Calculated properties

Within DFT (PBEsol), Fe3 Ir2 Ni3 Pt4 [P2/m] is found to have a theoretical density of 16.05 g/cm³, an average nearest-neighbor distance ⟨d_NN⟩ of 2.602 Å, a lattice parameter a of 5.255 Å, a cell length b of 3.776 Å, a c lattice constant of 8.151 Å and an angle β between the conventional lattice vectors a and c of 105.2 degrees.
Ba2 Co3 O5 [Immm] was studied in r2SCAN meta-GGA, where its theoretical density equals 6.398 g/cm³, its average nearest-neighbor distance ⟨d_NN⟩ equals 2.110 Å, its lattice parameter a equals 3.842 Å, its cell length b equals 4.047 Å, its c lattice constant equals 17.74 Å and its average Co-site bond length (first coordination sphere) equals 2.005 Å.
chromium(III) hydride [Pm-3m] was studied in r2SCAN meta-GGA, where its theoretical density equals 4.282 g/cm³, its average nearest-neighbor distance ⟨d_NN⟩ equals 1.961 Å, its lattice parameter a equals 2.774 Å and its average distance from the Cr site to its 12 nearest neighbors equals 1.961 Å.
Within r2SCAN meta-GGA, Tl1 Y2 Zn2 [P4/mbm] is found to have a theoretical density of 7.457 g/cm³, an average nearest-neighbor distance ⟨d_NN⟩ of 2.787 Å, a lattice parameter a of 7.248 Å, a c lattice constant of 4.349 Å and an average distance from the Tl site to its 4 nearest neighbors of 2.880 Å.
Within HSE06 hybrid DFT, Bi1 Fr1 K1 Na1 [P-3m1] is found to have a theoretical density of 4.459 g/cm³, an average nearest-neighbor distance ⟨d_NN⟩ of 3.607 Å, a lattice parameter a of 5.789 Å, a c lattice constant of 12.68 Å and an average distance from the Bi site to its 10 nearest neighbors of 3.720 Å.
Within DFT (PBEsol), B1 Ga1 Na2 O4 [I-4] is found to have a theoretical density of 3.707 g/cm³, an average nearest-neighbor distance ⟨d_NN⟩ of 1.749 Å, a lattice parameter a of 4.939 Å, a c lattice constant of 6.996 Å and an average distance from the Ga site to its 4 nearest neighbors of 1.849 Å.
Mn3AsCl2Br [Pm] was studied in DFT (PBEsol), where its theoretical density equals 3.398 g/cm³, its average nearest-neighbor distance ⟨d_NN⟩ equals 2.420 Å, its lattice parameter a equals 6.722 Å, its cell length b equals 3.834 Å, its c lattice constant equals 7.404 Å and its angle β between the conventional lattice vectors a and c equals 90.24 degrees.
In3 Ni4 Sb2 Sn3 [R3m] was studied in r2SCAN meta-GGA, where its theoretical density equals 8.172 g/cm³, its average nearest-neighbor distance ⟨d_NN⟩ equals 2.656 Å, its lattice parameter a equals 4.382 Å, its c lattice constant equals 43.21 Å and its average distance from the Ni site to its 8 nearest neighbors equals 2.691 Å.
Fe4 Ga1 Ge1 Ni2 [P-4m2] was studied in r2SCAN meta-GGA, where its theoretical density equals 8.547 g/cm³, its average nearest-neighbor distance ⟨d_NN⟩ equals 2.475 Å, its lattice parameter a equals 4.052 Å, its c lattice constant equals 5.718 Å and its average distance from the Ge site to its 8 nearest neighbors equals 2.474 Å.
Within r2SCAN+rVV10, PbSnSe2 [P21/m] is found to have a theoretical density of 7.279 g/cm³, an average nearest-neighbor distance ⟨d_NN⟩ of 2.770 Å, a lattice parameter a of 6.256 Å, a cell length b of 4.310 Å, a c lattice constant of 8.597 Å and an angle β between the conventional lattice vectors a and c of 107.7 degrees.
Hg1 Mg3 S3 Te1 [R3m] was studied in r2SCAN meta-GGA, where its theoretical density equals 4.023 g/cm³, its average nearest-neighbor distance ⟨d_NN⟩ equals 2.516 Å, its lattice parameter a equals 4.161 Å, its c lattice constant equals 41.07 Å and its average distance from the Mg site to its 4 nearest neighbors equals 2.518 Å.
B4 Co1 Fe4 Pt3 [Amm2] was studied in r2SCAN meta-GGA, where its theoretical density equals 12.06 g/cm³, its average nearest-neighbor distance ⟨d_NN⟩ equals 2.144 Å, its lattice parameter a equals 7.618 Å, its cell length b equals 4.432 Å, its c lattice constant equals 7.430 Å and its average distance from the Pt site to its 15 nearest neighbors equals 2.623 Å.
Within DFT (PBEsol), Cu1 O2 Sr1 [Cmmm] is found to have a theoretical density of 5.827 g/cm³, an average nearest-neighbor distance ⟨d_NN⟩ of 2.092 Å, a lattice parameter a of 5.482 Å, a cell length b of 11.25 Å, a c lattice constant of 3.386 Å and an average distance from the Sr site to its 8 nearest neighbors of 2.602 Å. When Cu1 O2 Sr1 (Cmcm) is measured, the density is 5.32 g/cm³ (single crystal, X-ray density).
Within DFT (PBEsol), half-Heusler ErNiSb [F-43m] is found to have a theoretical density of 9.454 g/cm³, an average nearest-neighbor distance ⟨d_NN⟩ of 2.707 Å, a lattice parameter a of 6.251 Å and an average distance from the Sb site to its 4 nearest neighbors of 2.707 Å. As measured, ErNiSb (F-43m) has a = 6.267 Å (polycrystal, powder X-ray diffraction).
Ca1 Ga2 Mg1 Mn1 [P4/mmm] was studied in DFT (PBEsol), where its theoretical density equals 4.211 g/cm³, its average nearest-neighbor distance ⟨d_NN⟩ equals 2.517 Å, its lattice parameter a equals 4.620 Å, its c lattice constant equals 4.781 Å and its average distance from the Mn site to its 6 nearest neighbors equals 2.337 Å.
Within DFT (PBEsol), Al7 Ir5 [P3m1] is found to have a theoretical density of 10.98 g/cm³, an average nearest-neighbor distance ⟨d_NN⟩ of 2.571 Å, a lattice parameter a of 2.843 Å, a c lattice constant of 24.84 Å and an average distance from the Al site to its 12 nearest neighbors of 2.756 Å.